Calculated properties

| crystal | space group | theory | result | observed |
|---|---|---|---|---|
| Pd2Ag2Bi intermetallic | C2/m, monoclinic | DFT-r2SCAN | mean Pd Bader volume 17.9 Å³; mean Ag Bader volume 17.0 Å³; mean Bi Bader volume 20.6 Å³ | - |
| Zr3GeN | Cmcm, orthorhombic | DFT-r2SCAN | volume-normalized absorption cross section of a small nanosphere in water (400–700 nm) 16 μm²/μm³; volume-normalized absorption cross section of a small nanosphere in water (700–1350 nm) 5.7 μm²/μm³ | - |
| NbVCo intermetallic | Amm2, orthorhombic | DFT-r2SCAN | magnetic moment 0.00 μ_B/atom | - |
| KNa2Ag3P2 | R-3m | DFT-r2SCAN | mean K Bader volume 22.1 Å³; mean Na Bader volume 10.6 Å³; mean Ag Bader volume 24.5 Å³; mean P Bader volume 34.1 Å³ | - |
| strontium calcium tungsten nitride (SrCa2WN4) | Pmn2_1, orthorhombic | DFT-r2SCAN | bulk modulus K 84 GPa | - |
| potassium cerium protactinium selenide (K3Ce2PaSe6) | C2/m, monoclinic | r2SCAN+rVV10 | partial DOS of Ce 5d states at EF per eV and Ce atom 0.52; partial DOS of Ce 4f states at EF per eV and Ce atom 1.10; partial DOS of Pa 6d states at EF per eV and Pa atom 0.51; partial DOS of Pa 5f states at EF per eV and Pa atom 1.95; partial DOS of Se 4p states at EF per eV and Se atom 0.036 | - |
| tin tantalum selenide (SnTaSe4) | C2/c, monoclinic | DFT-HSE06 | calculated electronic band gap 0.00 eV | - |
| ScAgGa intermetallic | C2/m, monoclinic | DFT-r2SCAN | calculated electronic band gap 0.00 eV | - |
| chromium titanium nitride (CrTiN2) | R-3m, rhombohedral | DFT-r2SCAN | magnetization 0.65 T; spin polarization P at the Fermi energy -81 % | - |
| barium lead titanium oxide (Ba4PbTi3O12) | Im-3m, cubic | DFT-r2SCAN | Vzz(Ba) 5.50 ×10²¹ V/m²; Ba-site field-gradient asymmetry parameter 0.00; Ba NQCC (absolute value) 31.4 MHz; position of the highest-frequency peak in the barium NQR spectrum 15.7 MHz; Vzz(Pb) 0.00 ×10²¹ V/m²; Vzz(Ti) -2.79 ×10²¹ V/m² | - |
| yttrium bismuth nitride (Y4BiN3) | P6_3/mmc, hexagonal | DFT-r2SCAN | Y 4d PDOS per atom integrated over occupied states 1.7; centroid of the occupied Y 4d PDOS (EF = 0) -3.40 eV; Bi 6s PDOS per atom integrated over occupied states 1.7; centroid of the occupied Bi 6s PDOS (EF = 0) -11.64 eV; Bi 6p PDOS per atom integrated over occupied states 3.5; centroid of the occupied Bi 6p PDOS (EF = 0) -3.27 eV | - |
| Ni4Zn8In intermetallic | I4/mmm, tetragonal | DFT-r2SCAN | hyperbolic bandwidth 0.00 eV; mean imaginary dielectric constant ε₂ due to interband transitions at wavelengths of 800 to 2500 nm 22 | - |
| LiPdRhO4 | Imma | DFT-r2SCAN | electron effective mass m* 0.70 m_0 | - |
| Y3MgN | R-3c | DFT-r2SCAN | Bader partial charge averaged over Y sites 1.19 e; Bader partial charge averaged over Mg sites -1.46 e; Bader partial charge averaged over N sites -2.10 e | - |
| scandium zirconium palladium oxide (Sc2ZrPdO) | P4/mmm, tetragonal | DFT-r2SCAN | mean Sc Bader volume 11.5 Å³; mean Zr Bader volume 16.3 Å³; mean Pd Bader volume 32.5 Å³; mean O Bader volume 10.8 Å³ | - |
| Sr3In8Ge3 | Immm | DFT-r2SCAN | average volume per atom 26.9 Å³/atom | - |
| copper aluminum sulfide (Cu4AlS4) | I-42m, tetragonal | DFT-r2SCAN | partial DOS of Cu 3d states at EF per eV and Cu atom 0.42; partial DOS of Al 3p states at EF per eV and Al atom 0.014; partial DOS of S 3p states at EF per eV and S atom 0.42 | - |
| Sc3Ag2Sn intermetallic | Cmmm, orthorhombic | DFT-r2SCAN | G-modulus 24.0 GPa; E 65.7 GPa; Poisson ratio (ν) 0.37; mass per unit volume 6.23 g/cm^3; bulk modulus (K) 82.5 GPa; universal anisotropy 4.6 | - |
| WNa5O4N | Cmc2_1, orthorhombic | r2SCAN shifted to the HSE06 gap | absorption threshold for vertical transitions at α = 1 μm⁻¹ 4.83 eV; calculated offset of the absorption onset above the band gap 0.16 eV; absorption threshold for vertical transitions at α = 10 μm⁻¹ 4.99 eV; direct contribution to the absorption coefficient at 589 nm 0.00 per μm; ideal PCE at 0.5 μm absorber thickness (direct transitions only) 0.0 % | - |
| La6Sb2TeS3 | C2/m | r2SCAN+rVV10 | ε′(633 nm) 4.1; imaginary dielectric function ε2(633 nm) 4.6 | - |
| InSc2IO8 | Cmmm, orthorhombic | DFT-r2SCAN | average volume per atom 12.1 Å³/atom | - |
| nickel copper phosphide (NiCuP) | F-43m, cubic | DFT-r2SCAN | partial DOS of Ni 3d states at EF per eV and Ni atom 0.78; partial DOS of Cu 3d states at EF per eV and Cu atom 0.18; partial DOS of P 3p states at EF per eV and P atom 0.49 | - |
| strontium gold gallium germanide (Sr2Au4GaGe3) | P-4m2, tetragonal | DFT-r2SCAN | Bader partial charge averaged over Sr sites 1.44 e; Bader partial charge averaged over Au sites -0.89 e; Bader partial charge averaged over Ga sites 0.39 e; Bader partial charge averaged over Ge sites 0.09 e | - |
| lithium calcium ruthenium oxide (LiCa3RuO6) | R-3c, rhombohedral | r2SCAN shifted to the HSE06 gap | n⊥c (λ = 589 nm) 2.31; refractive index at 589 nm for light polarized along c 2.34 | - |
| Cs2OsO2F4 | I4/mmm | DFT-r2SCAN | Cs 5p PDOS per atom integrated over occupied states 6.0; DOS-weighted average of E − E_VBM over occupied Cs 5p states -7.02 eV; Os 5d PDOS per atom integrated over occupied states 5.1; DOS-weighted average of E − E_VBM over occupied Os 5d states -4.73 eV; O 2p PDOS per atom integrated over occupied states 4.7; DOS-weighted average of E − E_VBM over occupied O 2p states -3.44 eV | - |
| BePH | C2/m | r2SCAN+rVV10 | mdh* 3.3 m_0; hole effective density of states (Nv) at 300 K 1.5e+20 cm⁻³; splitting of the top two valence bands 0.15 eV | - |
| titanium tin bismuth nitride (Ti4SnBiN2) | P-6m2, hexagonal | DFT-r2SCAN | elastic constant C11 243 GPa; elastic constant C12 124 GPa; elastic constant C13 75.7 GPa; elastic constant C33 232 GPa; elastic constant C44 69.4 GPa | - |
| BaRhP | P213 | DFT-r2SCAN | average volume per atom 22.9 Å³/atom | - |
| AsSO5 | P-1 | DFT-r2SCAN | bulk modulus K 56 GPa | - |
| Sr3Mg3Ga8 intermetallic | Immm, orthorhombic | DFT-r2SCAN | imaginary part of the interband dielectric function at 3 eV 17; imaginary part of the interband dielectric function at 5 eV 4.1 | - |
| VRbP2O7 | P2_1/c, monoclinic | r2SCAN+U | average volume per atom 13.7 Å³/atom | volume 13.61 Å³/atom (diffraction) |
| MnP-type ZrTe | Pnma | DFT-r2SCAN | elastic constant C44 48.7 GPa; elastic constant C55 64.0 GPa; elastic constant C66 87.1 GPa | - |